First-principles data

MnPd2In in Fm-3m; r2SCAN meta-GGA; total magnetic moment per atom: 1.11 Bohr magnetons per atom
CoPt in R-3m, rhombohedral; PBEsol+SOC; total magnetic moment per atom: 1.01 Bohr magnetons per atom; vs observed: CoPt (P4/mmm): net moment 1.2 μB/atom